We ran r²SCAN on PaIrPt2 in #123 and found that its calculated band gap is 0.00 eV. We ran r²SCAN on LaCu4Ga in #65 and found that its volume is 16.1 Å^3/atom. We ran r2SCAN, for the best-conducting or the mean polarisation on Ni2GaAl2Si in #122 and found that its first plasmon energy Ep (best-conducting or mean polarisation) is 18.08 eV. When Na3Li3Al2F12 in Ia-3d is calculated with r²SCAN, the crystallographic density Dx is 2.83 g cm⁻³, the energy above the convex hull of competing phases is -8 meV atom⁻¹ and the cohesive energy of the solid is 4.74 eV per atom. Experimentally, it has a density of 2.774 g/cm³. When Zr2SnB in #194 is calculated with r2SCAN+rVV10, the largest principal plasma frequency is 4.66 eV and the plasma frequency anisotropy (ωp,max − ωp,min) is 2.75 eV. When CdTaS2 in #194 is calculated with GGA-PBEsol, the net magnetic moment μ is 0.00 μ_B/atom. We ran HSE06 on CaBiO2I in Cmcm and found that its calculated band gap is 3.78 eV. When CuTe in Cmcm is calculated with r2SCAN, from the optical spectrum, the free-carrier plasma frequency ωp is 3.17 eV. When KWB3O8 in #1 is calculated with HSE06, the calculated band gap is 4.33 eV. When ordered Zr0.5Ti0.5O2 in #13 is calculated with r²SCAN, the optical permittivity ε_opt is 5.66, the lowest optical phonon frequency is 141 cm⁻¹, the max. Gamma-point phonon frequency (incl. LO/TO splitting) is 829 cm⁻¹, the greatest of the three principal refractive indices is 2.48 and the maximum principal-axis Born charge Z* for Zr is 5.97 e. When L12 Pd3Sn in Pm-3m is calculated with r²SCAN, the volume is 16.0 Å^3/atom. Experimentally, it has a volume of 15.71 Å³/atom (diffraction). We ran r²SCAN on LaAg2Si2 in #139 and found that its highest Γ-point phonon frequency without LO–TO splitting is 419 cm⁻¹, its lowest optical phonon frequency is 93 cm⁻¹ and its ν(La) for oscillation in unison with its own images is 101 cm⁻¹.